| crystal | symmetry | system | functional | remark | result | expt. |
|---|---|---|---|---|---|---|
| intermetallic Mg2ScSn | P4/mmm | +1.2% biaxial strain in the (001) plane | GGA-PBEsol | - | density of states within about 0.2 eV of the Fermi level 0.385 states/eV per atom; mean Fermi velocity 6.273 10⁵ m/s; energy relative to the unstrained cell 2.726 meV/atom; mean in-plane stress, positive in tension 1.647 GPa | - |
| AlBP2 | P-4m2 | on the lattice of AlBAs2 | HSE06 | - | lowest optical phonon at the zone centre (negative if imaginary) 135.1 cm⁻¹ | - |
| RaAu2Cl6 | Immm | - | GGA-PBEsol | - | volume 27.5 Å³/atom | - |
| T′-La2PdO4 | I4/mmm | on the lattice of La2CuO4 | r²SCAN | - | mean distance to the nearest neighbour 2.206 Å; mean distance from the Pd site to its 4 nearest neighbours 1.996 Å | - |
| RbMgTlF4 | I4mm | -1.2% biaxial strain in the (001) plane | r2SCAN+D4 | - | static dielectric constant 12.2 | - |
| Ag2In2Se3S | C2 | - | r²SCAN | - | hole mass (harmonic mean over directions) 0.213 m_e; highest zone-centre vibration of the computed cell 302.5 cm⁻¹; energy of mixing from AgInSe2 and AgInS2 in the I-42d structure 1.228 meV/atom | - |
| In2AsSb | P4/nmm | - | SCAN | - | density of states within about 0.2 eV of the Fermi level 0.375 states/eV per atom | - |
| YSI | Pmmn | - | HSE06+D3 | without LO-TO splitting | highest zone-center phonon frequency 315 cm-1 | - |
| intermetallic YAg2Al | Fm-3m | - | BEEF-vdW | - | volume 20.4 Å³/atom | - |
| rock-salt sodium bromide | Fm-3m | -2% uniaxial strain along [110] | r²SCAN | - | hole mass (harmonic mean over directions) 1.067 m_e; energy relative to the unstrained cell 1.010 meV/atom; uniaxial stress, positive in tension -0.683 GPa | - |
| intermetallic Mo3Al5 | Cmmm | - | r²SCAN | - | electron-phonon coupling constant λ 0.566; electrons' mean free path at 300 K 3.339 nm | - |
| Mo2GeSi3 | P4/mmm | - | PET-OMAD-S (machine-learned potential) | - | lowest optical phonon at the zone centre (negative if imaginary) 156.6 cm⁻¹ | - |
| intermetallic RuRh2Al4 | Cmmm | - | GGA-PBEsol | without LO-TO splitting | highest zone-center phonon frequency 376 cm-1 | - |
| AgHBrI | Pm | - | LDA | doubtful | hole mass (harmonic mean over directions) 0.501 m_e | - |
| intermetallic AgCu2Sn | Amm2 | - | AM05 | - | density of states within about 0.2 eV of the Fermi level 0.265 states/eV per atom | - |
| Cu2CdSiS4 | I-42m | - | r²SCAN | - | calculated smallest direct gap 1.413 eV | Cu2CdSiS4 (Pmn21): optical gap = 2.52 eV (at an unstated temperature, by diffuse reflectance spectroscopy) |
| VCr7 | I4/mmm | - | GGA-PBEsol | without LO-TO splitting | highest zone-center phonon frequency 350 cm-1 | - |
| AgCu2InS4 | I-42m | - | GGA-PBEsol | - | phonon-limited resistivity at 300 K 36.8 μΩ cm | - |
| intermetallic Rh3PtAl4 | Pmmm | at 6 GPa | GGA-PBEsol | - | lowest optical phonon at the zone centre (negative if imaginary) 102.3 cm⁻¹ | - |
| zinc mercury tungsten oxide (ZnHgWO4) | Cc | - | LDA | - | calculated band gap 1.66 eV | - |
| intermetallic Pd4InGaAl4 | C2/m | at 9 GPa | GGA-PBEsol | - | lowest optical phonon at the zone centre (negative if imaginary) 57.68 cm⁻¹ | - |
| intermetallic Ba4LiZn | P4/mmm | - | HSE06 | - | lowest optical phonon at the zone centre (negative if imaginary) 27.99 cm⁻¹ | - |
| BaYBS4 | C2/m | - | SCAN | - | calculated band gap 2.00 eV | - |
| ZrNb5C6 | P4/mmm | - | GGA-PBEsol | - | lowest optical phonon at the zone centre (negative if imaginary) 111.1 cm⁻¹; resistivity from phonons at 300 K (in the basal plane) 23.56 μΩ cm; resistivity from phonons at 300 K (along c) 20.29 μΩ cm; electron-phonon coupling constant λ 0.784; electrons' mean free path at 300 K 3.981 nm | - |
| tristrontium dibismuthide | P-3m1 | - | GGA-PBEsol | - | lowest optical phonon at the zone centre (negative if imaginary) 55.48 cm⁻¹ | - |
| Ag2IrCuAl2 | F222 | - | GGA-PBEsol | - | lowest optical phonon at the zone centre (negative if imaginary) 39.31 cm⁻¹ | - |
| TiZrZn2 | Fm-3m | - | HSE06 | - | calculated band gap 0.00 eV | - |
| RbGeH2 | C2 | - | N12-SX | - | calculated band gap 2.71 eV | - |
| intermetallic IrPt4 | I4/m | +1% uniaxial strain along [110] | r²SCAN | - | lowest optical phonon at the zone centre (negative if imaginary) 92.69 cm⁻¹ | - |
| Rb2SCl4IBr | I4mm | - | GGA-PBEsol | - | shear modulus (Hill average) 6.26 GPa; Young's modulus (Hill average) 16.26 GPa; Poisson's ratio (Hill average) 0.299; longitudinal speed of sound in a polycrystal 2.507 km/s; transverse speed of sound in a polycrystal 1.343 km/s | - |
| TiPt2 | I4/mmm | on the lattice of HfPt2 | BLYP | - | density of states within about 0.2 eV of the Fermi level 0.782 states/eV per atom; mean Fermi velocity 2.710 10⁵ m/s | - |
| LaTeO3F | P-1 | +1% uniaxial strain along [100] | r²SCAN | - | volume 19.7 Å³/atom | - |